Computed values

MgCd2C3N6 (C2/m)
functional: r2SCAN
compression modulus: 101 GPa

ruthenium diboride (RuB2) (Pmmn)
functional: PET-OMat-S (machine-learned potential)
average volume per atom: 9.0 Å^3/atom
expt.: volume 8.97 Å³/atom (diffraction)

NaBa2AgBr6 (R3), under 1 GPa pressure
functional: PBEsol
static dielectric constant ε_0: 7.8

calcium nitride (Ca3N2) (P-3m1), (10-10) biaxial strain, ε = -2.4%
functional: r2SCAN+D3(BJ)-ATM
strain energy: 3.411 meV/atom
direction-averaged in-plane stress σ_ip (positive for tension): -1.313 GPa

rhodium aluminide (RhAl) (P2/m)
functional: N12
density of electronic states g(E) within roughly 0.2 eV on either side of the Fermi level: 0.574 states/eV per atom

InBr2I (C2/m)
functional: r2SCAN+rVV10
remark: without LO-TO splitting
highest optical phonon frequency at Γ: 163 1/cm

Sc6Bi4SeS (C2/m)
functional: HSE06
average volume per atom: 24.2 Å^3/atom

CrRh (Pmma)
functional: LDA
density of electronic states g(E) within roughly 0.2 eV on either side of the Fermi level: 0.968 states/eV per atom
avg. Fermi velocity v_F: 3.619 10⁵ m/s

Cr6AlGe (Pm-3)
functional: PBEsol+DMFT
largest local d moment surviving at long times in the paramagnet: 0.198 μ_B
largest instantaneous d-shell magnetic moment: 1.972 μ_B
quasiparticle mass renormalisation: 1.289

ZrTi2Ag3Zn3In3 (Cmm2)
functional: PBEsol
avg. distance from Zr to its 12 NNs: 2.957 Å

ZrNbAlC (P6_3mc)
functional: HSE06
remark: without LO-TO splitting
highest optical phonon frequency at Γ: 625 1/cm

PbZn3Se2STe (Cm)
functional: PBEsol
enthalpy of formation: -0.48 eV per atom

Ru2PtCu2Al3 (Cmm2)
functional: PET-MAD-S 1.6 (machine-learned potential)
remark: without LO-TO splitting
highest optical phonon frequency at Γ: 453 1/cm

AgInSn (P2/m)
functional: optB86b-vdW
remark: doubtful: it includes the strain energy of another functional's geometry
enthalpy of formation: 0.01 eV per atom

Mg2SSe (P-4m2), on the lattice of Pt2SSe
functional: TM
calculated band gap: 0.00 eV

2H delafossite AuAlO2
functional: LDA+U
lowest zone-center optical phonon frequency (negative if imaginary): 59.34 1/cm

FeAuF6 (R-3), (10-10)-plane biaxial strain: +1.6%, cell clamped out of plane
functional: r2SCAN+rVV10
calculated band gap: 1.21 eV

In4NAs2Bi (R3m), lattice fixed to that of In4NAs2Sb
functional: HSE06
density of electronic states g(E) within roughly 0.2 eV on either side of the Fermi level: 0.111 states/eV per atom

MoIr3 (P63/mmc), +1.2% biaxial strain in the (11-20) plane
functional: r2SCAN
density of electronic states g(E) within roughly 0.2 eV on either side of the Fermi level: 0.589 states/eV per atom
strain energy: 9.423 meV/atom
direction-averaged in-plane stress σ_ip (positive for tension): 8.621 GPa

BaRaCaWO6 (F-43m)
functional: vdW-DF2
remark: without LO-TO splitting
highest optical phonon frequency at Γ: 759 1/cm

FeNi2Cu (P4/mmm)
functional: r2SCAN
average volume per atom: 11.1 Å^3/atom

Ti6InGe (P-6m2)
functional: HSE06
lowest zone-center optical phonon frequency (negative if imaginary): 122.1 1/cm

Fr2AsCl5 (I4mm), (001) biaxial strain, ε = +0.75%
functional: HSE06
calculated minimum vertical band gap: 4.374 eV

Hg2GeTe4 (I-4)
functional: LDA
remark: doubtful: the gap is so narrow that the bands may be crossed or inverted
calculated minimum vertical band gap: 0.055 eV
expt.: band gap 0.4 eV (polycrystal, Goldsmid-Sharp estimate from the measured Seebeck maximum)

BaNiF6 (R-3m), +2% uniaxial strain along [1-100]
functional: optB88-vdW
strain energy: 1.055 meV/atom
σ_uniaxial (tensile > 0): 1.246 GPa

Rb2Li4PSb (Pmm2), lattice fixed to that of Cs2Li4PSb
functional: r2SCAN
remark: without LO-TO splitting
highest optical phonon frequency at Γ: 436 1/cm

YbRu2P2 (I4/mmm)
functional: BEEF-vdW
enthalpy of formation: -1.00 eV per atom

WSn3S6Te2 (P3m1)
functional: HSE12s
calculated band gap: 0.00 eV

Si5C (P3m1)
functional: HSEsol
lowest zone-center optical phonon frequency (negative if imaginary): 104.8 1/cm

InAgSSe (R-3m)
functional: r2SCAN
calculated band gap: 0.43 eV

Na7NbO6 (R3)
functional: MACE-MPA-0 (machine-learned potential)
enthalpy of formation: -1.80 eV per atom

RbLi2F3 (Immm)
functional: SevenNet-l3i5 (machine-learned potential)
enthalpy of formation: -2.87 eV per atom